Simulation summary

| Crystal | Space group | Case | Method | Remark | Result | measured |
|---|---|---|---|---|---|---|
| BST50 | No. 38 | (001) biaxial strain, ε = +3% | rigid-ion Morse (force field) | doubtful | elastic strain energy 14.25 meV per atom; mean in-plane stress σ_∥ (positive = tensile) 5.882 GPa | - |
| ordered Hf0.75Ti0.25S2 | No. 121 | - | PBEsol | - | formation energy per atom -1.32 eV per atom | - |
| Ga2SeTe2 | - | sheet | PBEsol | - | density of states within about 0.2 eV of the Fermi energy 0.384 states/eV per atom | - |
| LiRuN | P63mc | - | PBEsol | - | single-crystal elastic constant C13 38.48 GPa; single-crystal elastic constant C33 86.80 GPa; single-crystal elastic constant C44 22.14 GPa; Voigt-Reuss-Hill Poisson ratio ν_VRH 0.354; longitudinal sound velocity v_l (polycrystalline) 5.293 km s⁻¹; speed of sound (shear waves, polycrystal) 2.519 km s⁻¹ | - |
| ordered Sn0.5Ge1.5Pb | No. 119 | - | PBE | - | bulk modulus B 39 GPa | - |
| SbGa2AlP4 | No. 115 | - | r2SCAN+SOC | - | Fermi-level density of states 0.404 states/eV per atom | - |
| Sc4C3 | No. 166 | - | PBEsol | - | volumetric mass density 3.272 g/cm3; avg. NN distance r_NN 2.177 Å; cell length a 3.729 Å; c 27.29 Å; Sc-site bond length averaged over the 4 nearest neighbours 2.284 Å | - |
| lithium chloride | No. 186 | sheared by +3% between the [0001] and [11-20] axes | GW (G₀W₀@PBE) | - | calculated energy band gap 8.89 eV | unstrained LiCl (Fm-3m): optical gap = 8.6 eV (lowest absorption peak) |
| Li2AgF3 | P63/mcm | - | PBE | - | bulk modulus B 57 GPa | - |
| Pb2AlNbO6 | No. 123 | - | SevenNet-l3i5 (machine-learned potential) | - | lowest optical phonon frequency at Γ (imaginary shown as negative) -119.0 cm-1 | - |
| Pb4S2SeTe | No. 12 | - | r2SCAN | - | calculated energy band gap 0.80 eV | - |
| MgCdPb2O4 | No. 107 | - | r2SCAN | - | calculated energy band gap 0.61 eV | - |